Computed values

Task: estimate the SOGGA11-X result for ilmenite-type zinc metagermanate [R-3] (+4.5% shear strain between [1-100] and [0001]).
Answer: theoretical band gap 6.6 eV

Task: estimate the DFT (LDA) result for orthorhombic MnFePtCo [Imm2] (-3.6% uniaxial strain along [100], other dimensions held).
Answer: magnetic moment 0.0 μB/atom

Task: estimate the DFT (r2SCAN) result for Tl4CdHgSi2Te8 [P-42m].
Answer: lattice constant a 8.561 Å, lattice constant c 7.141 Å, density 7.003 g/cm³ and mean distance to the nearest neighbour 2.836 Å

Task: estimate the MACE-MPA-0 (machine-learned potential) result for orthorhombic NiCu6 [Fmmm].
Answer: lowest optical phonon at the zone centre (negative if imaginary) -58.67 cm⁻¹

Q: What does hybrid DFT (HSE06) give for monoclinic ordered In0.125Al0.875As0.875Sb0.125 [Cm]?
A: The theoretical smallest direct gap is 1.904 eV.

Task: estimate the DFT-PBEsol result for Ba2BiSbO6 [R-3] (-1% biaxial strain in the (0001) plane).
Answer: volume 15 Å³/atom
Experiment gives unstrained Ba2BiSbO6 (R-3) a volume of 15.66 Å³/atom (diffraction).

Task: estimate the N12-SX result for C8H8O2Te2 [P-1].
Answer: theoretical band gap 1.2 eV

Task: estimate the DFT (r2SCAN) result for La4SnTe4 [C2/m].
Answer: mean distance from the La site to its 6 nearest neighbours 3.263 Å

Q: What does hybrid DFT (HSE06) give for rhombohedral Ni3ZnO7 [R-3] (+2% biaxial strain in the (0001) plane)?
A: The theoretical smallest direct gap is 2.517 eV, the energy relative to the unstrained cell is 9.348 meV/atom and the mean in-plane stress, positive in tension is 7.422 GPa.

Task: estimate the hybrid DFT (HSE06) result for LuScH4F2 [I4/mmm].
Answer: volume 17 Å³/atom

Q: What does hybrid DFT (HSE06) give for cubic Mg4Hf4Cu3AgAu4 [P-43m] (remark: doubtful: it includes the strain energy of another functional's geometry)?
A: The formation energy is -0.4 eV/atom.

Q: What does r2SCAN+D3(BJ) give for triclinic PtS2Cl6 [P-1]?
A: The theoretical smallest direct gap is 2.067 eV.